First-principles data

DFT (PBE) gives Si2TaW in P-6m2 an atomic volume of 15.6 Å3/atom. WC predicts that Ba2FeO6Ti in P4/mmm (at the lattice parameters of Sr2TiFeO6) has a net magnetic moment μ of 0.33 Bohr magnetons per atom. DFT (PBEsol) gives BN in P63/mmc (+2.4% biaxial strain in the (0001) plane) (remark: doubtful) a reciprocal of the direction-averaged inverse hole effective mass of 1.169 m_e. DFT (PBE) predicts that BrPSc2 in P4/mmm has a density of states within about 0.2 eV of the Fermi energy of 1.169 states/eV per atom and a mean Fermi speed of 2.701 10⁵ m/s. DFT (PBE) gives δ′-NTi2 a density of states within about 0.2 eV of the Fermi energy of 0.413 states/eV per atom. Experiment gives Ag2NiO2 (R-3m) a = 2.919, c = 24.031 Å (diffraction). DFT (PBE) gives Ag2NiO2 in R-3m a length of lattice vector a of 2.920 Å, a lattice parameter c of 25.15 Å, a ρ of 8.220 g/cm^3 and an average nearest-neighbor distance ⟨dNN⟩ of 2.234 Å. DFT (PBE) gives AsFe3P2Rh3 in Pm (+1.5% strain applied along the [010] axis) a length of lattice vector a of 6.050 Å, a b lattice parameter of 3.599 Å, a lattice parameter c of 6.071 Å, a ρ of 8.655 g/cm^3, an average nearest-neighbor distance ⟨dNN⟩ of 2.330 Å and a shortest As–neighbor distance in the first coordination shell of 2.297 Å. DFT (PBE) predicts that BSn2Zr6 in P-62m has an atomic volume of 20.9 Å3/atom. r2SCAN meta-GGA gives ordered Si0.5Sn0.5 in I-4m2 (at 3 GPa) an atomic volume of 20.7 Å3/atom. In experiments on unstrained HgSe (F-43m), the band gap is 0.0 eV (zero-gap material). LAK predicts that cinnabar-type HgSe in P3221 (+2.25% biaxial strain in the (0001) plane) has a computed bandgap energy of 1.12 eV. RPBE gives Al6Co2CuNi3 in Cm (-4.5% strain applied along the [001] axis) a density of states within about 0.4 eV of the Fermi energy of 0.487 states/eV per atom. DFT (PBEsol) predicts that Fe2Co3Ag3 in P4mm (+0.75% uniaxial strain along [001]) has a length of lattice vector a of 3.811 Å, a lattice parameter c of 7.265 Å, a ρ of 9.634 g/cm^3, an average nearest-neighbor distance ⟨dNN⟩ of 2.507 Å, a shortest Co–neighbor distance in the first coordination shell of 2.394 Å and a maximum distance from Co to its first-shell neighbors of 2.729 Å. DFT (PBE) predicts that CuZn4O5 in R3m has a density of states within about 0.2 eV of the Fermi energy of 0.356 states/eV per atom and a largest atomic spin magnetic moment of 0.000 Bohr magnetons. LAK gives Rh in Fm-3m a density of states within about 0.2 eV of the Fermi energy of 1.370 states/eV per atom and a mean Fermi speed of 5.875 10⁵ m/s. DFT (PBE) gives SbTe4Y in P-6m2 (at 1.5 GPa) an atomic volume of 32.7 Å3/atom. DFT (PBEsol) predicts that Hf2Ga6C in Fm-3m (remark: without LO-TO splitting) has an ω_max(Γ) of 273 1/cm. PBE0@PBE gives K3Nb2O9Ta in Amm2 a computed bandgap energy of 4.56 eV. AM05 predicts that GeHfO8Si2 in Cmm2 has a formation enthalpy of -2.48 eV atom⁻¹. Experiment gives MgO3Zn2 (alloy, P63mc) a band gap of 3.99 eV (film, optical transmission). HSE06@PBE predicts that MgO3Zn2 in Cmc2_1 (-0.8% strain applied along the [010] axis) has a computed minimum direct band gap of 3.097 eV. GFN1-xTB (tight binding) gives Co3RuSi8 in Cmmm a lowest zone-center optical phonon frequency (negative if imaginary) of -26.26 1/cm. As measured, unstrained Te (hexagonal, P3121) has a band gap of 0.33 eV. PBE+D4 gives trigonal Te in P3_121 (+1% (0001) biaxial strain) (remark: doubtful: the gap is so narrow that the bands may be crossed or inverted) a computed bandgap energy of 0.10 eV. rigid-ion Morse (force field) gives ordered Mg0.5Zn0.5O in R3m an incompressibility of 135 GPa. r2SCAN meta-GGA predicts that AuCoCuSn in P3m1 has a density of states within about 0.2 eV of the Fermi energy of 0.551 states/eV per atom and a mean Fermi speed of 3.808 10⁵ m/s. DFT-LDA gives GeHfNb2O8 in Cm a conduction-band effective mass of 0.94 m_e.